Simulation summary

* zinc-blende indium bismuthide: MACE-MPA-0 (machine-learned potential) cell volume per atom 39.2 A^3/atom; vs observed: InBi (P4/nmm): volume = 29.88 Å³/atom (diffraction)
* O₆TiWZn (space group Cm): MACE-MPA-0 (machine-learned potential) cell volume per atom 12.3 A^3/atom
* CaO₆SrTi₂ (space group P4/mmm): PET-OMAD-S (machine-learned potential) cell volume per atom 11.5 A^3/atom
* Mg₂O₅Zn₃ (space group R3m), biaxial ε_∥ = +1.6%, (0001) plane: rigid-ion Morse (force field) cell volume per atom 12.0 A^3/atom
* PdTe2 (space group P-3m1), +1% biaxial strain in the (0001) plane: DFT (PBE) cell volume per atom 25.3 A^3/atom; vs observed: unstrained PdTe2 (P-3m1): volume = 23.90 Å³/atom (113 K, diffraction)
* CuInI4 (space group P-3m1): DFT-LDA cell volume per atom 30.8 A^3/atom
* Co2NiSi6 (space group P-3m1), at 4 GPa: GFN1-xTB (tight binding) cell volume per atom 13.6 A^3/atom
* Ag₃Cu₃Sn₂ (space group Pm): DFT (PBEsol) cell volume per atom 16.1 A^3/atom
* As₂NbTa (space group Imm2), biaxial ε_∥ = +0.5%, (001) plane: r2SCAN meta-GGA cell volume per atom 17.6 A^3/atom
* InNbS₄ (space group P-6m2): PBE+D3(BJ) cell volume per atom 20.0 A^3/atom
* Cd₄S₅TeZn₂ (space group P3m1), pressurized to 1 GPa: r2SCAN+D3(BJ) cell volume per atom 24.1 A^3/atom
* TiSiO4 (space group P63), at 12 GPa: PET-OMAD-S+D3(BJ) (machine-learned potential) cell volume per atom 14.3 A^3/atom